{"compound": "ordered Mo0.75W0.25O3", "space_group": "P1", "system": "(001) plane strained biaxially by -1.5%", "method": "HSE06", "calculated band gap [eV]": 2.90}
{"compound": "Li2ScBO4", "space_group": "I-4", "method": "r²SCAN", "remark": "doubtful", "directionally averaged hole effective mass (harmonic mean) [m₀]": 3.553}
{"compound": "EuPtSn2Si", "space_group": "I4mm", "method": "HISS", "near-Fermi-level density of states (DOS, window half-width ≈ 0.2 eV) [states/eV per atom]": 0.210, "spin polarization around the Fermi energy [%]": 2.38, "largest atomic spin magnetic moment [Bohr magnetons]": 6.992}
{"compound": "Ba2Zn4Bi3P", "space_group": "C222", "system": "(001) plane strained biaxially by -1.5%", "method": "r²SCAN", "remark": "doubtful", "near-Fermi-level density of states (DOS, window half-width ≈ 0.2 eV) [states/eV per atom]": 0.244, "strain energy [meV atom⁻¹]": 4.244}
{"compound": "ordered Sn0.5Si0.5Se2", "space_group": "P-1", "method": "r²SCAN+D3(BJ)", "V/N [Å^3/atom]": 24.0}
{"compound": "Rb2ZnCdOSe2", "space_group": "Cm", "method": "SevenNet-l3i5 (machine-learned potential)", "K0 [GPa]": 22}
{"compound": "Ca2Cu2Sn", "space_group": "Cmmm", "method": "WC", "remark": "doubtful: it includes the strain energy of another functional's geometry", "ΔHf [eV atom⁻¹]": -0.34}
{"compound": "Al2ZnGeO6", "space_group": "R3", "system": "in the unit cell of Sc2ZnGeO6", "method": "PBEsol", "minimum optical phonon frequency ω_min at the Γ point (imaginary modes negative) [cm^-1]": 43.11}
{"compound": "KAgZnSeS", "space_group": "P-1", "method": "PET-MAD-S 1.6 (machine-learned potential)", "minimum optical phonon frequency ω_min at the Γ point (imaginary modes negative) [cm^-1]": 37.42}
{"compound": "Sr3SSe2", "space_group": "Immm", "method": "TM", "calculated band gap [eV]": 2.25}
{"compound": "Li2PtO3", "space_group": "C2/m", "method": "SevenNet-l3i5 (machine-learned potential)", "remark": "without LO-TO splitting", "top zone-centre optical mode [cm^-1]": 569}
{"compound": "Hf2Ti4CN3", "space_group": "C2", "method": "PET-OMat-S (machine-learned potential)", "ΔHf [eV atom⁻¹]": -1.40}
{"compound": "MgSnF6", "space_group": "Fm-3m", "method": "LDA", "ΔHf [eV atom⁻¹]": -3.19}
{"compound": "ordered InP0.75As0.25", "space_group": "Pmm2", "method": "sX-LDA", "V/N [Å^3/atom]": 25.8}
{"compound": "CdI2-type GeI2", "method": "LDA", "remark": "without LO-TO splitting", "top zone-centre optical mode [cm^-1]": 180}
{"compound": "Nb3Ru", "space_group": "Fm-3m", "method": "HISS", "calculated band gap [eV]": 0.00}
{"compound": "WMn2Si", "space_group": "Fm-3m", "method": "r²SCAN", "elastic modulus C44 [GPa]": 158.8, "Hill-averaged Poisson ratio": 0.277, "longitudinal acoustic velocity (polycrystalline average) [km s⁻¹]": 6.747, "aggregate shear-wave velocity VS [km s⁻¹]": 3.747, "Debye temperature derived from elastic moduli [K]": 544.1}
{"compound": "CdMnTe2", "space_group": "Pmm2", "method": "TASK", "remark": "not the ground state", "magnetization M [μB per atom]": 1.25}
{"compound": "NaScMnCl6", "space_group": "P312", "method": "HSE06", "ΔHf [eV atom⁻¹]": -2.03}
{"compound": "delafossite CuInO2", "space_group": "R-3m", "system": "uniaxial strain ∥ [11-20]: -0.75%", "experiment": "unstrained CuInO2 (R-3m): volume = 13.60 Å³/atom (diffraction)", "method": "HISS", "V/N [Å^3/atom]": 13.4}
{"compound": "Fr2BaPbF6", "space_group": "R3", "method": "r²SCAN", "remark": "doubtful", "directionally averaged hole effective mass (harmonic mean) [m₀]": 1.189}
{"compound": "KCdSbCl6", "space_group": "P312", "system": "(0001) plane strained biaxially by -3%", "method": "SevenNet-0+D3(BJ) (machine-learned potential)", "remark": "without LO-TO splitting", "top zone-centre optical mode [cm^-1]": 251}
{"compound": "ZrGeO4", "space_group": "Pmn21", "experiment": "ZrGeO4 (I41/a): bulk modulus = 238 GPa", "method": "PET-OMat-S (machine-learned potential)", "K0 [GPa]": 197}
{"compound": "CaLaPdAu", "space_group": "Amm2", "method": "PBEsol+SOC", "calculated band gap [eV]": 0.00}
{"compound": "Na2MgGeSe4", "space_group": "I-4", "system": "under 1 GPa", "method": "optB86b-vdW", "remark": "doubtful: it relaxed to a cell whose proportions differ from the given one's by over 8%", "calculated band gap [eV]": 1.72}
{"compound": "Ba2FeSbO6", "space_group": "Fm-3m", "method": "PBEsol", "remark": "not the ground state", "modulus of rigidity (Hill average) [GPa]": 82.79, "aggregate Young's modulus Y (VRH) [GPa]": 210.0, "elastic modulus C11 [GPa]": 231.2, "elastic modulus C12 [GPa]": 111.1, "elastic modulus C44 [GPa]": 102.7, "largest atomic spin magnetic moment [Bohr magnetons]": 3.872}
{"compound": "LiBSiS4", "space_group": "I-4", "method": "LDA", "remark": "doubtful: it includes the strain energy of another functional's geometry", "ΔHf [eV atom⁻¹]": -0.85}
{"compound": "LaRu2SiAs", "space_group": "I4mm", "system": "(001) plane strained biaxially by +0.5%", "method": "r²SCAN", "remark": "without LO-TO splitting", "top zone-centre optical mode [cm^-1]": 367}
{"compound": "ScPt2Zn", "space_group": "I4/mmm", "system": "uniaxial strain ∥ [100]: -2.25%", "method": "r²SCAN+SOC", "near-Fermi-level density of states (DOS, window half-width ≈ 0.2 eV) [states/eV per atom]": 0.301, "Fermi-surface average of vF [10⁵ m/s]": 7.095, "strain energy [meV atom⁻¹]": 3.277, "uniaxial normal stress (compression negative) [GPa]": -2.736}
{"compound": "SnAs2O6F2", "space_group": "P-3m1", "method": "HSE06+D3", "remark": "doubtful: two programs disagree under rVV10", "lattice parameter c [Å]": 6.139}
{"compound": "In2AlAs2Bi", "space_group": "Cm", "method": "PET-OMat-S (machine-learned potential)", "K0 [GPa]": 45}
{"compound": "In5AlAs2Sb4", "space_group": "P3m1", "method": "r²SCAN", "remark": "without LO-TO splitting", "top zone-centre optical mode [cm^-1]": 343}